Task: estimate the DFT-r2SCAN result for NbHfTaC3 (space group Imm2) (cell parameters taken from VHfTaC3).
Answer: λ 0.580 and mean free path l_e of conduction electrons at 300 K 6.489 nm

Task: estimate the DFT (LDA) result for CrRh (space group P4/mmm).
Answer: electronic density of states near the Fermi level (within about 0.4 eV) 1.068 states/eV per atom

Task: estimate the DFT-HSE06 result for KHfF5 (space group Immm).
Answer: theoretical lowest direct band-gap energy E_dir 8.973 eV

Task: estimate the DFT (LDA) result for zirconium dialuminide (space group P6/mmm) (remark: without LO-TO splitting).
Answer: highest phonon wavenumber at q = 0 (without LO–TO splitting) 415 1/cm

Task: estimate the DFT-PBEsol result for Mn3Pb (space group P6_3/mmc).
Answer: volume per atom 14.0 Å³/atom

Task: estimate the DFT (LDA) result for GeSi9 (space group I-4) (remark: doubtful: it includes the strain energy of another functional's geometry).
Answer: formation enthalpy 0.01 eV/atom

Q: What does DFT-HSE06 give for orthorhombic potassium metaniobate ([001]–[100] shear strain: +3.38%)?
A: The theoretical lowest direct band-gap energy E_dir is 4.488 eV.

Q: What does HISS give for Fe2PtPd (space group P4/mmm) (+2.4% biaxial strain in the (001) plane, other dimensions held) (remark: doubtful: it relaxed to a cell whose proportions differ from the given one's by over 8%)?
A: The wavenumber of the lowest-lying optical phonon at the Brillouin zone centre (negative if imaginary) is 118.4 1/cm.

Q: What does DFT-r2SCAN give for SnGe4 (space group R3m)?
A: The lattice parameter a is 4.148 Å, the c-axis lattice parameter is 50.83 Å, the D_calc is 5.384 g/cm3, the mean nearest-neighbour distance is 2.505 Å, the shortest Ge–X distance (X in the first shell) is 2.454 Å and the longest Ge–X distance (X = first-shell neighbor) is 2.654 Å.

Task: estimate the MACE-MPA-0 (machine-learned potential) result for CdCu2SiSe4 (space group I-42m) (remark: without LO-TO splitting).
Answer: highest phonon wavenumber at q = 0 (without LO–TO splitting) 367 1/cm

Task: estimate the DFT-PBEsol result for HgMoO4 (space group C2/c) (+2.4% uniaxial strain along [100], other dimensions held).
Answer: strain-induced change in total energy 5.653 meV per atom and applied uniaxial stress (σ > 0 for tension) 5.426 GPa

Task: estimate the DFT (LDA) result for β-diarsenic tritelluride (uniaxially strained by -4.5% along [0001], zero transverse strain).
Answer: strain-induced change in total energy 11.36 meV per atom and applied uniaxial stress (σ > 0 for tension) -3.301 GPa

Task: estimate the DFT-HSE06 result for ScHfO2 (space group P63/mmc).
Answer: formation enthalpy -2.49 eV/atom

Q: What does SCAN+rVV10 give for zinc-blende ScN (space group F-43m)?
A: The volume per atom is 14.5 Å³/atom.
Measurements on ScN (Fm-3m) find a volume of 10.94 Å³/atom (diffraction).

Task: estimate the HSE12 result for InAlSe2 (space group Pnma).
Answer: theoretical bandgap 1.47 eV

Task: estimate the TASK result for Mo3TeS2Se3 (space group Cm) (remark: doubtful).
Answer: electron band mass 0.78 mₑ

Q: What does r²SCAN+rVV10 give for Ti3CuZn2 (space group P4/mmm) (remark: doubtful)?
A: The magnetic moment is 0.46 μB per atom.

Task: estimate the DFT-HSE06 result for Ti2Ni2Si (space group Immm).
Answer: theoretical bandgap 0.00 eV

Task: estimate the DFT (LDA) result for In5B2AsSb6 (space group R3m) (remark: doubtful: it includes the strain energy of another functional's geometry).
Answer: formation enthalpy 0.23 eV/atom

Q: What does MACE-MPA-0 (machine-learned potential) give for PbGe9 (space group I-4m2)?
A: The volume per atom is 25.0 Å³/atom.

Task: estimate the PET-OMat-S (machine-learned potential) result for TiAg2 (space group Cmcm) (remark: not the ground state).
Answer: relative energy E_rel (reference: P4/nmm structure) 82.21 meV per atom

Task: estimate the DFT-PBEsol result for CaCu2Sn (space group R-3m) (remark: without LO-TO splitting).
Answer: highest phonon wavenumber at q = 0 (without LO–TO splitting) 209 1/cm

Task: estimate the DFT-HSE06 result for Cu2In (space group P4/nmm).
Answer: formation enthalpy 0.01 eV/atom
Experimentally, Cu2In (η, P63/mmc) has a formation enthalpy of -24 kJ/mol, or -0.0829 eV/atom.

Task: estimate the DFT-PBEsol result for BeCdSi2Bi4 (space group I-4).
Answer: volume per atom 29.8 Å³/atom

Q: What does SCAN give for SrCaO2 (space group P4/mmm) (under an applied pressure of 4 GPa)?
A: The theoretical lowest direct band-gap energy E_dir is 3.768 eV.

Q: What does DFT-r2SCAN give for MgCu2Zn2O5 (space group R3m) (cell parameters taken from MgCd2Zn2O5)?
A: The electronic density of states near the Fermi level (within about 0.2 eV) is 0.676 states/eV per atom.

Task: estimate the EAM (force field) result for PdPt3Al8 (space group Pm-3m).
Answer: volume per atom 17.1 Å³/atom

Q: What does DFT-PBEsol give for lautite (CuAsS) (space group Pnma)?
A: The D_calc is 4.984 g/cm3, the mean nearest-neighbour distance is 2.264 Å, the lattice parameter a is 11.26 Å, the length of lattice vector b is 3.760 Å, the c-axis lattice parameter is 5.366 Å and the mean distance d_avg of the 4 nearest atoms from the Cu site is 2.287 Å.
In the lab, it shows a = 11.347, b = 3.753, c = 5.453 Å (298 K, diffraction, on the paper's own axes). In the lab, CuAsS (lautite, Pna21) shows a density of 4.9 g/cm³ (measured).

Q: What does DFT-r2SCAN give for Sr3CaO4 (space group Pm-3m)?
A: The theoretical bandgap is 3.79 eV.

Q: What does optB88-vdW give for MgCu2SnSe4 (space group I-4) (+3% shear strain between [110] and [001])?
A: The strain-induced change in total energy is 1.152 meV per atom and the shear component of the stress tensor is 0.824 GPa.

Q: What does HISS give for HfTiSnO6 (space group P312)?
A: The theoretical bandgap is 4.47 eV.

Task: estimate the DFT-r2SCAN result for Ru2AlSn (space group P4/mmm).
Answer: D_calc 9.710 g/cm3, mean nearest-neighbour distance 2.683 Å, mean bond length at the Al site for 8-fold coordination 2.683 Å and mean bond length at the Sn site for 8-fold coordination 2.683 Å